First-principles data

Formula; Space group; Case; Functional; Remark; Result; observed
Ba₄P₂S; Fd3̄m; -; PET-OMAD-S (machine-learned potential); without LO-TO splitting; top zone-centre optical mode 234 cm^-1; -
K2AuAgTe2; C2/m; -; PET-OMat-S (machine-learned potential); -; enthalpy of formation -0.65 eV per atom; -
Tl₂AsBi; I4̄2d; on the lattice of In2AsBi; WC; -; calculated VBM–CBM gap 0.00 eV; -
WS₂ (tungsten disulfide); -; two-dimensional crystal, +1% biaxial strain in its plane; GFN1-xTB (tight binding); without LO-TO splitting; top zone-centre optical mode 443 cm^-1; -
TiV2CrC4; R3m; -; r2SCAN; doubtful: a missing or small moment may come from starting with too little spin, or none; enthalpy of formation -0.49 eV per atom; -
Y6MoO12; R-3; -; PBEsol; -; enthalpy of formation -3.41 eV per atom; -
CoGa₃; P4₂/mnm; -; r2SCAN; -; N(E) within ~0.4 eV of EF 0.332 states/eV per atom; -
NbCl₅ (niobium pentachloride); P6₃/mmc; -; LDA; -; atomic volume 28.2 Å^3/atom; NbCl5 (C2/m): volume = 26.79 Å³/atom (diffraction)
Na₂CaBe₂F₈; R3̄m; -; HSE06; doubtful; mh* (harmonic average over directions) 3.909 m0; -
trirutile Ta₂VO₆; -; +1% biaxial strain in the (001) plane; r2SCAN; not the ground state; ε⊥ (normal to the (001) plane) -0.704 %; -
Rh₃Ni₃Ru₂Al₈; P4/mmm; P4/mmm order with 67% unlike pairs; r2SCAN+rVV10; -; enthalpy of formation -0.87 eV per atom; -
2H-tin disulfide; P3̄m1; +2.4% shear strain between [1-100] and [11-20]; r2SCAN+D3(BJ); -; average electron effective mass 0.43 m0; -